compound, symmetry, system, theory, remark, result, experiment
In2PSb, "P3m1, no. 156", "neutral antisite antimony on the indium sublattice (next to 3 P and 1 Sb), cell size N_atoms = 36", GGA-PBEsol, -, density of electronic states g(E) within roughly 0.4 eV on either side of the Fermi level 0.097 states/eV per atom, -
Ga2TeSe, "R3m, no. 160", "isolated sheet, number of layers: 2", HSE06@PBE, -, theoretical band gap 1.61 eV, "GaTe0.5Se0.5 (alloy, monoclinic, C2/m): band gap = 1.8 eV (nanostructure, photoluminescence)"
AlTaCSi, "R3m, no. 160", "gallium dopant on a silicon site, 1/7 substitution", GGA-PBE, -, length of lattice vector a 3.055 Å; unit-cell parameter c 19.91 Å; average bond length at the dopant site (12 nearest neighbors) 2.915 Å; relative change in mean atomic volume 0.686 %, -
TiSnP2N6, "Imm2, no. 44", -, r²SCAN, -, S-wave velocity of the polycrystalline material 3.389 km s⁻¹; Debye temperature Θ_D from the average sound velocity 481.0 K, -
CoPt2Ni3, "C2/m, no. 12", -, GGA-PBE, -, closest atom–atom distance 2.550 Å, -
HfZrGe2O8, "I-4, no. 82", "neutral antisite zirconium on the germanium sublattice (site 2 of 2), 24-atom supercell, referenced to the pure elements", LDA, doubtful: it includes the strain energy of another functional's geometry, ΔE_f -5.43 eV, -
Si2GeO6, "C222, no. 21", -, r²SCAN, -, density 2.856 g/cm³; mean nearest-neighbor separation 1.623 Å; length of lattice vector a 5.119 Å; lattice constant b 9.025 Å; unit-cell parameter c 5.658 Å; mean nearest-neighbour (NN) distance of silicon for a coordination number of 4 1.610 Å, -
wakefieldite (yttrium orthovanadate), -, "neutral yttrium vacancy, 36-atom supercell, referenced to the pure elements", GGA-PBEsol, -, ΔE_f 15.93 eV, -